With r²SCAN, we obtain for Fr2CsH3 in I4/mmm, No. 139 a volumetric mass density of 4.765 g/cm^3, a mean NN distance of 3.209 Å, an a-axis length of 4.573 Å, a c-axis lattice parameter of 19.39 Å and a Cs-site bond length averaged over the 6 nearest neighbours of 3.218 Å.
Calculations on NbCoSi in F-43m (on the lattice of VCoSi) with LDA yield a theoretical E_g of 0.74 eV.
With r²SCAN, we obtain for MgCd2ZnS4 in P-42m, No. 111 a volume per atom of 23.1 Å3/atom.
With Tersoff (force field), we obtain for SiGe in P4322, No. 95 ([001] axis strained by +2.4%, remaining dimensions unchanged) a strain energy per atom of 5.291 meV atom⁻¹ and a uniaxial stress σ (positive in tension) of 3.282 GPa.
Calculations on In8PAs3Sb4 in R3m, No. 160 with r²SCAN (remark: metallic, and in good metals electrons carry most of the heat; the lattice part leaves out scattering by electrons, so may be too high) yield a lowest optical-branch frequency at the BZ center (negative for an imaginary mode) of 20.36 1/cm, an average lattice thermal conductivity at 300 K of 8.852 W m⁻¹ K⁻¹, a lattice thermal conductivity κ_⊥ (normal to c) at 300 K of 9.468 W m⁻¹ K⁻¹, a lattice contribution to the c-axis thermal conductivity at 300 K of 7.620 W m⁻¹ K⁻¹ and a direction-averaged lattice contribution to the thermal conductivity at 300 K with every element isotopically pure of 8.879 W m⁻¹ K⁻¹.
Calculations on Ag8Al in I4/mmm (+3% biaxial strain in the (110) plane) with r²SCAN yield an a-axis length of 8.572 Å, a c-axis lattice parameter of 4.226 Å, a volumetric mass density of 9.547 g/cm^3, a mean NN distance of 2.822 Å, a distance from aluminum to the closest atom in its first coordination shell of 2.828 Å and a largest Al–ligand distance in the first coordination shell of 2.969 Å.
Calculations on Li4NCl in R-3m, No. 166 (under biaxial strain of +0.5% in the (0001) plane) with GLLB-SC (remark: doubtful) yield a harmonic average of the effective mass of holes over crystal directions of 1.341 m_0.
With r²SCAN, we obtain for In4NAs2P in R3m, No. 160 an E_form of -0.14 eV per atom.
With PBEsol+DMFT, we obtain for VGaRu2 in P4/mmm, No. 123 a long-time d-shell moment in the paramagnet (maximum over sites) of 0.126 Bohr magnetons, a maximum instantaneous local moment of a d shell of 1.759 Bohr magnetons and an effective mass enhancement of 1.214.
With r²SCAN, we obtain for InAlSb2 in C222 an electronic DOS in a window of about ±0.2 eV centered on the Fermi energy of 0.352 states/eV per atom and an average v_F of 10.58 10⁵ m/s.
Experiment gives unstrained ZnS (4H, P63mc) a band gap of 3.85 eV. With MN15, we obtain for 4H-ZnS in P63mc (+3.6% biaxial strain in the (0001) plane) a theoretical lowest direct bandgap of 4.552 eV.
With PET-MAD-S 1.6 (machine-learned potential), we obtain for InSc3N2As2 in P3m1, No. 156 an elastic stiffness c44 of 4.59 GPa, a Poisson's ratio from the Hill-averaged bulk and shear moduli of 0.430, a polycrystalline P-wave velocity of 4.800 km/s, a transverse wave speed c_T in a polycrystalline solid of 1.681 km/s and a Debye temperature from elastic wave velocities of 207.8 K.
When unstrained SiC (R3m) is measured, the volume is 10.35 Å³/atom (diffraction). Calculations on SiC in I212121, No. 24 (under biaxial strain of +1% in the (001) plane) with non-SCC DFTB (tight binding) yield a volume per atom of 12.3 Å3/atom.
Calculations on CsLi2As in R-3m, No. 166 with r²SCAN yield a volume per atom of 27.3 Å3/atom.
With PET-MAD-S 1.6 (machine-learned potential), we obtain for ScGaN2 in P3m1, No. 156 (-3% [1-100] uniaxial strain) a lowest optical-branch frequency at the BZ center (negative for an imaginary mode) of 141.7 1/cm.
Calculations on MgCu4Te2Se3 in P1 with r²SCAN yield an electronic DOS in a window of about ±0.2 eV centered on the Fermi energy of 0.649 states/eV per atom.
With MACE-MPA-0 (machine-learned potential), we obtain for PdAuSn4 in P4/mmm, No. 123 an E_form of -0.27 eV per atom.
With B3PW91, we obtain for Li2MgGeSe2S2 in C2, No. 5 a theoretical E_g of 3.81 eV.
Calculations on RbCoF6 in R-3m (on the lattice of RbIrF6) with r²SCAN yield a lowest optical-branch frequency at the BZ center (negative for an imaginary mode) of -72.76 1/cm.
With r²SCAN, we obtain for TiPtSSe3 in P3m1, No. 156 an electronic DOS in a window of about ±0.2 eV centered on the Fermi energy of 0.150 states/eV per atom.
Calculations on Zr3Ir2NiZnAl2 in Amm2, No. 38 with r²SCAN yield an electrical resistivity at 300 K of 46.2 μΩ·cm.
Calculations on AgBTeSe in I212121, No. 24 with GGA-PBEsol yield a volume per atom of 20.9 Å3/atom.
With PET-OMAD-S (machine-learned potential), we obtain for W2Nb2Si3Ge in Pm, No. 6 a volume per atom of 15.5 Å3/atom.
Calculations on Y3AsTe2 in P-3m1, No. 164 (under biaxial strain of -0.75% in the (0001) plane) with HISS+SOC yield an electronic DOS in a window of about ±0.2 eV centered on the Fermi energy of 0.390 states/eV per atom, a strain energy per atom of 1.088 meV atom⁻¹ and a ⟨σ_∥⟩ (tension positive) of -0.796 GPa.